Computed values

ZrCo5 (F-43m, No. 216) was studied in PBEsol, where its bulk modulus equals 213 GPa.
Sc2Te3 (R-3m) was studied in r2SCAN+rVV10, where its volume equals 30 Å³/atom. In experiments on Sc2Te3 (Fddd), the volume is 29.41 Å³/atom (298 K, diffraction).
ZrTa2O7 (P-1, No. 2) was studied in r2SCAN+rVV10, where its magnetic moment equals 0.0 μB/atom.
C15 MgCu2 was studied in r²SCAN, where its formation energy equals -0.1 eV/atom. Experiment gives it a formation enthalpy of -33.55 kJ/mol (calorimetry).